Calculated properties

Formula & Space group & Case & Functional & Remark & Result & experiment \\
\hline
orthorhombic In1 N2 Sc1 & Pmmn & - & DFT (PBE) & - & computed minimum direct band gap 1.809 eV & - \\
W2MoS6 & - & sheet, +0.8% uniaxial strain in its plane, at right angles to a shortest lattice vector & GFN1-xTB (tight binding) & - & strain energy per atom 0.592 meV per atom; σ2D (uniaxial, tensile positive) 0.774 N/m & - \\
tetragonal Ba1 H2 & P4_2/mnm & - & DFT (PBEsol) & - & total energy with respect to the P63/mmc structure 194.4 meV per atom & - \\
cubic Ag & Im-3m & - & PET-OMat-S (machine-learned potential) & - & V/N 17.9 Å3/atom & Ag (Fm-3m): volume 17.05 Å³/atom (293 K, diffraction) \\
hexagonal AgNiO2 & P6_3/mmc & - & PW91 & - & magnetic moment per atom 0.23 μ_B/atom & - \\
WNb2Mo3Co7 & R3m & - & MACE-MPA-0 (machine-learned potential) & - & V/N 13.1 Å3/atom & - \\
fluorite-type Al2Cu & - & -3% (001) biaxial strain & PET-OMAD-S (machine-learned potential) & - & V/N 15.2 Å3/atom & unstrained Al2Cu (I4/mcm): volume 14.96 Å³/atom (diffraction) \\
Zr2Ag & I4/mmm & - & DFT (PBE) & - & DOS near EF (about ±0.2 eV) 0.655 states/eV per atom; ⟨vF⟩ 4.092 10⁵ m/s & - \\
trigonal Mn1 Te2 Zn1 & P-3m1 & - & WC & not the ground state & magnetic moment per atom 1.12 μ_B/atom & - \\
trigonal C5 Mo2 Ta1 W2 & P3m1 & pressurized to 6 GPa & PW91 & - & DOS near EF (about ±0.2 eV) 0.281 states/eV per atom & - \\
orthorhombic As3 Ga4 P1 & Pmm2 & - & DFT (PBEsol) & - & computed energy gap 0.73 eV & As3 Ga4 P1 (alloy, F-43m): band gap 1.72 eV (film, photoluminescence) \\
hexagonal Hf1 V1 & P-6m2 & pressurized to 5 GPa & DFT (PBEsol) & - & V/N 17.2 Å3/atom & - \\